First-principles data

With PET-MAD-S 1.6+D3(BJ) (machine-learned potential), we obtain for GaBNP (Pmc21, #26) (uniaxially strained by -3.6% along [100]) an average volume per atom of 11.4 A^3/atom.
Calculations on YGaAl2N4 (P-42m, #111) with DFT (PBEsol) yield an average volume per atom of 12.4 A^3/atom.
With hybrid DFT (HSE06), we obtain for Heusler FeCo2Ge (+1.6% strain along [111], no Poisson relaxation) a calculated VBM–CBM gap of 0.00 eV.
With PET-OMat-S (machine-learned potential), we obtain for AuIrTe2 (R-3m, #166) an average volume per atom of 27.9 A^3/atom.
Calculations on LuVO4 (Cmcm, #63) with PBEsol+DMFT yield a maximum long-time d-shell magnetic moment in the paramagnetic phase of 0.080 μB and a max. instantaneous d moment of 1.477 μB.
With DFT (r2SCAN), we obtain for Ag3Zn (I4/mmm, #139) a (ρλ)_ab of 8.422 10⁻¹⁶ Ω m² and a c-axis resistivity scaling figure of merit (ρ0λ) of 8.456 10⁻¹⁶ Ω m².
Calculations on Ni2InF8 (C2/m, #12) (cell parameters taken from Pd2InF8) with DFT-LDA yield a net magnetic moment μ of 0.26 μB/atom.
With rigid-ion Morse (force field), we obtain for ordered Mg0.4Zn0.6O (I-4m2, #119) (-1% (001) biaxial strain) an energy relative to the unstrained structure of 0.564 meV per atom and an average in-plane stress (tensile positive) of -0.784 GPa.
Calculations on BaAlGaPo4 (I222, #23) with hybrid DFT (HSE06) (remark: without LO-TO splitting) yield a highest optical phonon frequency at Γ of 294 cm-1.
With DFT (PBEsol), we obtain for Pb4ZnS3Se2 (R3m) a formation energy per atom of -0.50 eV per atom.
Calculations on double perovskite Ba2LuSbO6 with LDA (VWN) yield a calculated VBM–CBM gap of 3.48 eV.
When Au3Cu (Pm-3m) is measured, the volume is 17.07 Å³/atom (diffraction). With PET-MAD-S 1.6 (machine-learned potential), we obtain for Au3Cu (I4/mmm, #139) an average volume per atom of 16.3 A^3/atom.
With HSE12, we obtain for Na2Pb2S3 (C2/m, #12) a calculated min. direct gap of 2.301 eV.
Measurements on Ba2BiNbO6 (double perovskite, R-3) find a smallest direct gap of 3.24 eV (film, UV-vis transmission and reflection). With WC, we obtain for Ba2BiNbO6 (C2/m) a calculated min. direct gap of 2.120 eV.
Calculations on ordered Cd0.75Zn0.25S0.5Te0.5 (P3m1, #156) (pressure: 4.5 GPa) with Stillinger-Weber (force field) yield a lowest zone-center optical phonon frequency (negative if imaginary) of 44.89 cm-1.
Calculations on Ba2FeH6 (Fm-3m, #225) with WC yield a B0 of 48 GPa.
With r²SCAN+D3(BJ), we obtain for LuScGe2O7 (C2, #5) (remark: doubtful: it includes the strain energy of another functional's geometry) a formation energy per atom of -2.83 eV per atom.
With DFT-LDA, we obtain for ordered In0.5Ga0.5Se (Cm, #8) (remark: doubtful: it includes the strain energy of another functional's geometry) a formation energy per atom of -0.41 eV per atom.
With PET-OMat-S (machine-learned potential), we obtain for Y2Co3Ge (R-3m, #166) a formation energy per atom of -0.37 eV per atom.
When Al2Cu (I4/mcm) is measured, the volume is 14.96 Å³/atom (diffraction). With OFR2, we obtain for Al2Cu (C2/c, #15) an average volume per atom of 14.1 A^3/atom.
With DFT (PBEsol), we obtain for Cd3Be4S6Se (R3m, #160) a hole effective mass mh* harmonically averaged over directions of 0.624 m₀, a Hill-averaged shear modulus GH of 31.81 GPa, a VRH-averaged elastic modulus E of 83.18 GPa, a stiffness matrix element C11 of 107.7 GPa and a stiffness matrix element C12 of 44.22 GPa.
Calculations on BaPd2Cu3 (P6/mmm) with DFT (PBEsol) yield a ρ(300 K) of 10.8 micro-ohm cm.
Calculations on InZrAg (P63/mmc, #194) with TM yield a formation energy per atom of -0.25 eV per atom.
With DFT (r2SCAN), we obtain for Sc3ZrAs2 (P-4m2) a density of states within about 0.2 eV of the Fermi energy of 0.720 states/eV per atom, a directionally averaged bare plasma frequency of 2.999 eV, an intraband plasma energy for polarisation parallel to the basal plane of 3.433 eV, a c-axis Drude plasma frequency of 1.846 eV, a directionally averaged resistivity–mean free path product of 18.50 10⁻¹⁶ Ω m² and a (ρλ)_ab of 14.34 10⁻¹⁶ Ω m².